compound & space group & case & method & result & observed \\
\hline
B2 rhodium aluminide & - & ε$_{biax}$ = -1% in the (110) plane & HSE03 & DOS within ~0.2 eV of E$_{F}$ 0.191 states/eV per atom; mean carrier speed at the Fermi energy 7.388 10⁵ m/s; total energy per atom referenced to zero strain 3.450 meV atom⁻¹; average in-plane stress (σ$_{xx}$ + σ$_{yy}$)/2 (tensile > 0) -4.380 GPa & - \\
D022 Pd$_{3}$Nb & No. 139 & [110], [001] shear strain component = +5.4% & PBEsol & DOS within ~0.2 eV of E$_{F}$ 0.463 states/eV per atom; mean carrier speed at the Fermi energy 4.580 10⁵ m/s; total energy per atom referenced to zero strain 16.73 meV atom⁻¹; τ$_{shear}$ 6.643 GPa & - \\
NaNiO2 & P21/c & - & GAM & DOS within ~0.2 eV of E$_{F}$ 0.220 states/eV per atom; spin polarisation near the Fermi level 99.27 %; highest spin moment of any atom 0.702 Bohr magnetons & NaNiO2 (monoclinic Jahn-Teller distorted layered structure, C2/m): ordered moment 1 μB (powder, for Ni, neutron diffraction) \\
Mn2CoB2 & Cmmm & - & PBEsol+SOC & DOS within ~0.2 eV of E$_{F}$ 0.695 states/eV per atom; highest spin moment of any atom 2.164 Bohr magnetons; maximum magnitude of the site-projected orbital moment 0.063 Bohr magnetons & - \\
Al$_{2}$Co & No. 225 & at the lattice parameters of PtAl$_{2}$ & r2SCAN & DOS within ~0.2 eV of E$_{F}$ 0.708 states/eV per atom; mean carrier speed at the Fermi energy 5.245 10⁵ m/s; highest spin moment of any atom 0.000 Bohr magnetons & - \\
SrPd2Si2 & I4/mmm & - & PBEsol & DOS within ~0.2 eV of E$_{F}$ 0.571 states/eV per atom; direction-averaged Drude plasma frequency 5.264 eV; ħω_p,ab 5.220 eV; c-axis Drude plasma frequency 5.351 eV; ⟨ρλ⟩ (orientational average) 11.03 10⁻¹⁶ Ω m²; ρ$_{0λ}$ within the basal plane 10.45 10⁻¹⁶ Ω m² & - \\
MoCrTa$_{4}$Ti$_{4}$ & No. 2 & ε$_{biax}$ = -1.2% in the (001) plane & PBEsol & DOS within ~0.2 eV of E$_{F}$ 1.262 states/eV per atom; total energy per atom referenced to zero strain 3.882 meV atom⁻¹; average in-plane stress (σ$_{xx}$ + σ$_{yy}$)/2 (tensile > 0) -3.167 GPa & - \\
GaAuBaGe$_{2}$ & No. 119 & - & rev-vdW-DF2 & DOS within ~0.2 eV of E$_{F}$ 0.269 states/eV per atom & - \\
dinickel boride (Ni$_{2}$B) & No. 194 & at the lattice parameters of Pt$_{2}$B & AM05 & DOS within ~0.2 eV of E$_{F}$ 0.769 states/eV per atom & - \\
ZnBaSi$_{3}$ & No. 119 & - & r2SCAN & DOS within ~0.2 eV of E$_{F}$ 0.331 states/eV per atom; direction-averaged Drude plasma frequency 4.784 eV; ħω_p,ab 5.768 eV; c-axis Drude plasma frequency 1.456 eV; ⟨ρλ⟩ (orientational average) 17.31 10⁻¹⁶ Ω m²; ρ$_{0λ}$ within the basal plane 12.21 10⁻¹⁶ Ω m² & - \\
SnCo$_{2}$Rh & No. 123 & - & HSE06 & DOS within ~0.2 eV of E$_{F}$ 0.333 states/eV per atom; spin polarisation near the Fermi level -16.32 %; elastic constant C$_{11}$ 51.63 GPa; elastic constant C$_{12}$ 268.1 GPa; elastic constant C$_{13}$ 118.3 GPa; elastic constant C$_{33}$ 50.65 GPa & - \\
Ag$_{4}$ZnCa & No. 216 & at the lattice parameters of CaMgAg$_{4}$ & r2SCAN-L & DOS within ~0.2 eV of E$_{F}$ 0.477 states/eV per atom & - \\
Pt3CuAl2 & P4/mmm & - & optB86b-vdW & DOS within ~0.2 eV of E$_{F}$ 0.296 states/eV per atom & - \\
Zr3Se4Te2 & P-3m1 & - & r2SCAN & DOS within ~0.2 eV of E$_{F}$ 0.144 states/eV per atom & - \\
gamma-CuTi & - & +2.4% biaxial strain in (100), no Poisson relaxation & optB88-vdW & DOS within ~0.2 eV of E$_{F}$ 0.652 states/eV per atom; mean carrier speed at the Fermi energy 3.721 10⁵ m/s; total energy per atom referenced to zero strain 13.70 meV atom⁻¹; average in-plane stress (σ$_{xx}$ + σ$_{yy}$)/2 (tensile > 0) 6.216 GPa & - \\
CdLiAgO$_{2}$ & No. 156 & at the lattice parameters of NaLiCdO$_{2}$ & r2SCAN & DOS within ~0.2 eV of E$_{F}$ 0.386 states/eV per atom & - \\